Simulation summary

With GGA-PBEsol, we obtain for the Hf-Ti-Mo-Ga compound HfTi5Mo2Ga4 (C2/m) (+0.8% biaxial strain in the (001) plane) a lowest zone-center optical phonon frequency (negative if imaginary) of 83.76 cm^-1. With RPA@r2SCAN, we obtain for the Ti-W compound TiW3 (Immm) a ΔEf of -0.02 eV per atom. With N12, we obtain for AlIn3AsBi3 (Pmm2) a density of electronic states g(E) within roughly 0.4 eV on either side of the Fermi level of 0.117 states/eV per atom and an enthalpy of mixing ΔH_mix from the Pmm2 end members Al4AsBi3 and In4AsBi3 of 9.965 meV/atom. With r2SCAN meta-GGA, we obtain for Al4GaNAs4 (Imm2) (at 6 GPa) a calculated minimum direct band gap of 0.279 eV. Calculations on MnCaS2O8 (C2/m) with r2SCAN meta-GGA (remark: doubtful) yield a direction-averaged hole mass mh (harmonic mean) of 3.656 m₀. Calculations on the tantalum niobium titanium carbide TaNbTi2C3 (R3m) with rev-vdW-DF2 yield a density of electronic states g(E) within roughly 0.2 eV on either side of the Fermi level of 0.497 states/eV per atom. With HSE06 hybrid DFT, we obtain for BaSrMg4Ag6 (P6/mmm) (+1.5% biaxial strain in the (10-10) plane) a calculated band gap of 0.00 eV. With GGA-PBEsol, we obtain for Pt5Rh (P4/mmm) a lowest zone-center optical phonon frequency (negative if imaginary) of 53.66 cm^-1, a phonon-induced electrical resistivity parallel to the basal plane at 300 K of 9.957 uOhm cm, a phonon-limited resistivity along the c axis at 300 K of 12.35 uOhm cm, an electron-phonon mass enhancement parameter λ of 0.481 and a mean free path of electrons at 300 K of 5.057 nm. With HISS, we obtain for Ag4Tl2KRbTe4 (C2/m) a calculated minimum direct band gap of 1.464 eV and a direction-averaged hole mass mh (harmonic mean) of 0.501 m₀. With PET-OMat-S (machine-learned potential), we obtain for the Au-Cu-In compound Au3Cu2In (P-6m2) (remark: without LO-TO splitting) a highest Γ-point phonon frequency of 209 cm^-1. With GGA-PBEsol, we obtain for the Er-Au-Cu compound ErAuCu4 (F-43m) (-1.2% biaxial strain in the (001) plane) a V/N of 14.2 Å^3/atom. With SCAN+rVV10, we obtain for Y2AsTe (R3m) a density of electronic states g(E) within roughly 0.2 eV on either side of the Fermi level of 0.489 states/eV per atom and an average Fermi velocity of 3.998 10⁵ m/s. Experimentally, unstrained SnS2 (4-layer polytype, P63mc) has a band gap of 2.22 eV (optical absorption). With rev-vdW-DF2, we obtain for 4H-SnS2 (-1.2% uniaxial strain along [11-20]) a calculated band gap of 0.98 eV. With GGA-PBEsol, we obtain for the Cu-Rh-Ti compound CuRh4Ti5 (P4/mmm) (remark: without LO-TO splitting) a highest Γ-point phonon frequency of 269 cm^-1. With SevenNet-0 (machine-learned potential), we obtain for MnRh2 (C2/m) (on the lattice of MnPd2) a lowest zone-center optical phonon frequency (negative if imaginary) of 65.37 cm^-1. With DFT-LDA, we obtain for AlGa2B2Sb5 (R3m) a V/N of 23.7 Å^3/atom.